{"compound": "Lu2HfH2O4", "space_group": "Imm2, no. 44", "method": "DFT-r2SCAN", "atomic volume [Å3/atom]": 11.3}
{"compound": "AgHgVO4", "space_group": "C2, no. 5", "method": "DFT-r2SCAN", "D_calc [g cm⁻³]": 7.08, "decomposition energy ΔEd (compound minus competing phases) [meV/atom]": 18, "energy of cohesion [eV/atom]": 4.19}
{"compound": "orthorhombic perovskite NaVF3", "method": "DFT-HSE06", "calculated bandgap [eV]": 3.64}
{"compound": "CaTiN2", "space_group": "I-42d, no. 122", "method": "HSEsol", "calculated bandgap [eV]": 3.80}
{"compound": "Mn2RuOs", "space_group": "Fm-3m, no. 225", "method": "DFT-r2SCAN", "D_calc [g cm⁻³]": 12.41, "decomposition energy ΔEd (compound minus competing phases) [meV/atom]": 14, "energy of cohesion [eV/atom]": 5.31, "electronic density of states at the Fermi level N(EF) [per eV per atom]": 0.46}
{"compound": "Hf2Re3Os", "space_group": "P63/mmc, no. 194", "method": "DFT-r2SCAN", "D_calc [g cm⁻³]": 18.08, "decomposition energy ΔEd (compound minus competing phases) [meV/atom]": 42, "energy of cohesion [eV/atom]": 7.70, "electronic density of states at the Fermi level N(EF) [per eV per atom]": 0.68}
{"compound": "KLaGeS4", "space_group": "P21, no. 4", "method": "DFT-PBE", "D_calc [g cm⁻³]": 3.21, "decomposition energy ΔEd (compound minus competing phases) [meV/atom]": -30, "energy of cohesion [eV/atom]": 4.33}
{"compound": "CuZnO2", "space_group": "Pmma, no. 51", "method": "DFT-r2SCAN", "formation energy per atom [eV/atom]": -1.11}
{"compound": "Cs3AuO3", "space_group": "P-1", "method": "DFT-HSE06", "calculated bandgap [eV]": 3.35}
{"compound": "AgSbSe2", "space_group": "R-3m, no. 166", "method": "r2SCAN+rVV10", "net magnetization [Bohr magnetons per atom]": 0.00}
{"compound": "L10 MnIr", "method": "DFT-PBE", "maximum magnetic moment on an individual atom [μB]": 2.79, "magnetisation μ0M [T]": 0.00, "abs((N_↑ − N_↓)/(N_↑ + N_↓)) at EF [%]": 0.0}
{"compound": "UReB4", "space_group": "Cmmm", "method": "DFT-r2SCAN", "incompressibility [GPa]": 254}
{"compound": "HgBrCl", "space_group": "P212121", "method": "DD-r2SCANH with spin-orbit coupling", "DD-r²SCANH Eg(min. direct) − Eg(fundamental) [eV]": 0.03}
{"compound": "EuRhPt", "space_group": "Imma, no. 74", "method": "r2SCAN+U", "E(trivalent) − E(divalent) [eV per ion]": 0.38, "volumetric shrinkage −ΔV/V on valence change from 2+ to 3+ [%]": 2.8}
{"compound": "Ca2BeP2", "space_group": "Ibam", "method": "DFT-HSE06", "calculated bandgap [eV]": 1.50}
{"compound": "pyrite-type RhTe2", "experiment": "volume 22.27 Å³/atom (diffraction)", "method": "DFT-r2SCAN", "atomic volume [Å3/atom]": 22.9}